Calculated properties

LDA predicts that Ru$_6$Al$_4$SiGe in #12 (+0.5% uniaxial strain along [100]) has an electronic density of states near the Fermi level (within about 0.4 eV) of 0.573 states/eV per atom.
HSE06+D3(BJ) predicts that C$_{18}$H$_8$N$_4$Te$_2$ in #12 (+2% biaxial strain in the (001) plane, other dimensions held) has an electronic density of states near the Fermi level (within about 0.4 eV) of 0.069 states/eV per atom.
rev-vdW-DF2 gives HfSnSe2Te2 in P3m1 an electronic density of states near the Fermi level (within about 0.4 eV) of 0.339 states/eV per atom.
rev-vdW-DF2 predicts that AlP$_5$N$_5$As in #187 has an electronic density of states near the Fermi level (within about 0.4 eV) of 0.401 states/eV per atom.
vdW-DF-cx predicts that In$_3$B$_5$N$_6$As$_2$ in #25 has an electronic density of states near the Fermi level (within about 0.4 eV) of 0.331 states/eV per atom.
PBEsol predicts that Mn$_2$Ga$_5$ in #127 (+3.6% biaxial strain in the (110) plane) has an electronic density of states near the Fermi level (within about 0.4 eV) of 0.482 states/eV per atom, a spin polarisation of the electronic states near the Fermi level of -13.05 %, a maximum local spin moment of 2.403 μB and a mean in-plane stress σ$_∥$ (positive = tensile) of 7.768 GPa. In experiments on unstrained Mn2Ga5 (P4/mbm), the ordered moment is 1.777 μB (for Mn, neutron diffraction).
PBEsol gives PdNi$_6$Co$_2$In$_3$ in #156 an electronic density of states near the Fermi level (within about 0.4 eV) of 1.241 states/eV per atom, a spin polarisation of the electronic states near the Fermi level of -32.15 % and a maximum local spin moment of 1.294 μB.
TASK gives Lu$_2$Nb$_2$O$_7$ in #227 an electronic density of states near the Fermi level (within about 0.4 eV) of 0.294 states/eV per atom.
PBEsol gives Ta3W2Al6 in Cmmm an electronic density of states near the Fermi level (within about 0.4 eV) of 0.487 states/eV per atom.
r2SCAN gives Ag2ZnGeSe3Te in Amm2 an electronic density of states near the Fermi level (within about 0.4 eV) of 0.240 states/eV per atom and an energy relative to the Cm ordering of 33.68 meV atom⁻¹.
LDA gives ordered Co$_3$Al$_{2.5}$Ga$_{1.5}$ in #6 (Pm order with 42% unlike pairs) an electronic density of states near the Fermi level (within about 0.4 eV) of 0.702 states/eV per atom.
r2SCAN+rVV10 gives Nb$_3$Ti$_2$Se$_7$Te$_3$ in #156 an electronic density of states near the Fermi level (within about 0.4 eV) of 0.493 states/eV per atom.
HSE06 predicts that Hf$_6$NO in #147 (+2% biaxial strain in the (0001) plane, other dimensions held) has an electronic density of states near the Fermi level (within about 0.4 eV) of 0.368 states/eV per atom.
r2SCAN predicts that W$_3$GaC$_2$ in #194 (on the lattice of Ta3GaC2) has an electronic density of states near the Fermi level (within about 0.4 eV) of 0.618 states/eV per atom.
rev-vdW-DF2 gives SbSe2 in Pa-3 an electronic density of states near the Fermi level (within about 0.4 eV) of 0.779 states/eV per atom and a ΔE (vs. C2/m phase) of 194.6 meV atom⁻¹.
r2SCAN gives Mo$_4$MnGaSe$_8$ in #216 (-1% biaxial strain in the (111) plane) an electronic density of states near the Fermi level (within about 0.4 eV) of 0.455 states/eV per atom, a spin polarisation of the electronic states near the Fermi level of -86.09 % and a maximum local spin moment of 3.218 μB.
WC gives Mg$_3$MoN$_3$ in #63 an electronic density of states near the Fermi level (within about 0.4 eV) of 0.132 states/eV per atom.
WC predicts that RuRh$_2$In$_3$ in #139 (+2.25% biaxial strain in the (001) plane) has an electronic density of states near the Fermi level (within about 0.4 eV) of 0.389 states/eV per atom.
PBEsol gives Ti$_3$TaMn$_4$ in #12 an electronic density of states near the Fermi level (within about 0.4 eV) of 1.049 states/eV per atom, an arithmetic mean of the Voigt and Reuss shear moduli of 90.43 GPa, a Young's modulus (Voigt–Reuss–Hill average) of 237.8 GPa, a largest normal-mode wavenumber at the simulation cell's Brillouin-zone center of 304.6 cm⁻¹, an energy relative to the Pmmm ordering of -2.548 meV atom⁻¹ and a Poisson's ratio (Hill) of 0.315.
BEEF-vdW gives Pd3NiSn2Sb6 in R-3 an electronic density of states near the Fermi level (within about 0.4 eV) of 0.438 states/eV per atom.
vdW-DF predicts that ZrTiTa$_2$V$_4$Ge$_4$ in #25 has an electronic density of states near the Fermi level (within about 0.4 eV) of 0.519 states/eV per atom.
r2SCAN gives Fe$_2$Co$_4$AlGa in #129 an electronic density of states near the Fermi level (within about 0.4 eV) of 0.417 states/eV per atom, a spin polarisation of the electronic states near the Fermi level of -9.44 % and a maximum local spin moment of 2.915 μB.
PBEsol gives ZrTi$_2$Pd$_5$ in #44 an electronic density of states near the Fermi level (within about 0.4 eV) of 0.717 states/eV per atom.
PBEsol gives ordered MnSe$_{0.2}$Te$_{0.8}$ in #119 (spins ferromagnetic) an electronic density of states near the Fermi level (within about 0.4 eV) of 0.646 states/eV per atom, a spin polarisation of the electronic states near the Fermi level of -56.36 % and a maximum local spin moment of 4.386 μB.